{"compound": "Tl3Sc5O12", "space_group": "Pm", "method": "r2SCAN meta-GGA", "volume [Å3/atom]": 12}
{"compound": "KTh2(PO4)3 (01-12)", "space_group": "R-3c", "method": "r2SCAN meta-GGA", "ionisation energy [eV]": 6.6}
{"compound": "Sr2CaGeI2", "space_group": "C2/m", "method": "r2SCAN+rVV10", "volume [Å3/atom]": 36}
{"compound": "Y10Pt5Sb", "space_group": "P4/nbm", "method": "r2SCAN meta-GGA", "ΔHf [eV atom⁻¹]": -1.1}
{"compound": "AgBiMnTeO6 (10-2)", "space_group": "P21", "system": "slab: large", "method": "the study of adsorption in HSE06 (starting from r2SCAN's structures)", "E_ads of CO (HSE06) [eV]": -0.59}
{"compound": "ordered Ba0.5Sr0.5MgTaN3", "space_group": "Pmmn", "method": "r2SCAN meta-GGA", "mean surface energy of the equilibrium morphology [J/m2]": 0.72, "area fraction of the dominant facet family in the Wulff shape [%]": 61, "particle flatness (Wulff model)": 2.84, "elongation of the crystal's equilibrium form": 1.31, "energy of formation of a 5 nm nanocrystal [eV atom⁻¹]": -1.190}
{"compound": "GaSCl", "space_group": "P3c1", "method": "r2SCAN+D4", "ΔHf [eV atom⁻¹]": -1.1}
{"compound": "InNbO4", "space_group": "P2/c", "system": "neutral indium vacancy defect (Vac_In)", "method": "r2SCAN meta-GGA", "ΔM_tot per vacancy [μB]": 1}
{"compound": "Hg2Cd5Zn2Te3Se6", "space_group": "C2", "method": "r2SCAN+rVV10", "net spin moment [μB/atom]": 0.0}
{"compound": "GdBS3", "space_group": "Pna21", "method": "an estimate of Ce³⁺'s light (PBEsol ΔSCF and a learned potential's force constants, scaled to measurement)", "predicted energy of the 5d–4f luminescence of Ce³⁺ [eV]": 2.73}
{"compound": "Cu4Zn2InO8", "space_group": "I4/mmm", "method": "r2SCAN meta-GGA", "largest local moment [μB]": 0.40, "μ_0M_s [T]": 0.00, "absolute spin polarisation at the Fermi level [%]": 0.00, "magnetic energy difference ΔE = E_other − EFM (lowest-energy other order) [meV per magnetic atom]": -29}
{"compound": "Hf5Ge3", "space_group": "P63/mcm", "method": "r2SCAN meta-GGA", "volume [Å3/atom]": 19}
{"compound": "CuNiAsO4", "space_group": "P-1", "system": "element: Cu, temperature: 600, vacancies: 0", "method": "PET-OMat corrected by r2SCAN+U, by classical dynamics", "remark": "an upper limit", "base-10 logarithm of the tracer self-diffusion coefficient of copper at 600 K with no defects introduced (value or upper bound) [log₁₀ of cm²/s]": -7.35, "log₁₀ σ_Cu (ionic, 600 K, perfect crystal, MD with DFT-corrected potential, value or upper limit) [S/cm]": -2.72}
{"compound": "TiW2Au (001)", "space_group": "P42/mmc", "method": "r2SCAN meta-GGA", "remark": "on (001), with the saddle 0.74 eV below the gas", "r2SCAN H2O(g) dissociative chemisorption barrier [eV]": 0.00}
{"compound": "Be4Sb5I", "space_group": "I-4", "method": "r2SCAN+rVV10", "ΔHf [eV atom⁻¹]": 0.0}
{"compound": "Mn5Ta4O15", "space_group": "P3c1", "method": "HSE06 hybrid DFT", "largest local moment [μB]": 4.23, "μ_0M_s [T]": 0.00, "magnetic energy difference ΔE = E_other − EFM (lowest-energy other order) [meV per magnetic atom]": -32}
{"compound": "Ca2WTeO8", "space_group": "Pnc2", "method": "r2SCAN meta-GGA", "ε_elec from r2SCAN": 3.47}
{"compound": "Pd2SbAs2P", "space_group": "P2/c", "method": "r2SCAN meta-GGA", "shear elastic modulus [GPa]": 39, "Young's modulus E [GPa]": 102}
{"compound": "Bi5As11O23", "space_group": "P1", "method": "G0W0 with spin-orbit coupling", "calculated E_gap [eV]": 3.4}
{"compound": "Ge17Se2", "space_group": "R-3m", "method": "DFT (PBEsol)", "theoretical density [g/cm^3]": 5.24, "total density of states (TDOS) at EF [per eV per atom]": 0.01}
{"compound": "Ni21Cd5In9Sb7", "space_group": "P-6", "method": "r2SCAN meta-GGA", "remark": "the magnetic order is undecided", "largest local moment [μB]": 0.13, "μ_0M_s [T]": 0.04, "absolute spin polarisation at the Fermi level [%]": 16, "magnetic energy difference ΔE = E_other − EFM (lowest-energy other order) [meV per magnetic atom]": 1}
{"compound": "Ac3TaO7", "space_group": "Cmcm", "method": "r2SCAN+rVV10", "net spin moment [μB/atom]": 0.0}
{"compound": "Ba3BeO4", "space_group": "R-3c", "method": "r2SCAN meta-GGA", "net spin moment [μB/atom]": 0.0}
{"compound": "K3SiS3", "space_group": "C2/m", "method": "derived from HSE06, and from the study of self-trapping (r2SCAN, with the carrier's self-interaction removed), with any spin-orbit correction", "calculated conduction band minimum relative to the small hole polaron level, with any spin-orbit correction to Eg [eV]": 2.40}
{"compound": "Ca2AgReO6", "space_group": "P21/c", "system": "(10-1) surface", "method": "r2SCAN meta-GGA", "surface energy σ [J/m2]": 0.8}
{"compound": "BaLaMgSbO6", "space_group": "Pc", "method": "G0W0 with the Bethe-Salpeter equation (from r2SCAN)", "calculated G0W0+BSE optical gap [eV]": 5.50, "lowest G₀W₀-BSE excitation energy at Q = 0 [eV]": 5.57, "calculated excitonic binding energy entering the optical bandgap [eV]": 0.44}
{"compound": "LiNiCuZnSb2 (0001)", "space_group": "R3m", "method": "r2SCAN meta-GGA", "r2SCAN energy change on adsorption of H2 without dissociation [eV]": -0.06}
{"compound": "Ti3Si", "space_group": "P63/mmc", "method": "r2SCAN meta-GGA", "ΔHf [eV atom⁻¹]": -0.5}
{"compound": "Tl7MoP8O16F16", "space_group": "C2/m", "method": "r2SCAN+rVV10", "largest local moment [μB]": 2.22, "μ_0M_s [T]": 0.00, "magnetic energy difference ΔE = E_other − EFM (lowest-energy other order) [meV per magnetic atom]": -25}
{"compound": "TlSbO2", "space_group": "C2/c", "method": "r2SCAN+rVV10", "volume [Å3/atom]": 20}
{"compound": "Ba3V6O17(O2)", "space_group": "P1", "method": "G0W0@r2SCAN (with r2SCAN's spin-orbit coupling added)", "calculated direct QP gap (G₀W₀+SOC) [eV]": 4.06, "lowest direct bandgap relative to the fundamental bandgap (one-shot GW with spin-orbit interaction) [eV]": 0.00}
{"compound": "wurtzite-derived Mg2SbN3 (100)", "space_group": "Cmc21", "method": "r2SCAN meta-GGA", "surface energy σ [J/m2]": 1.4}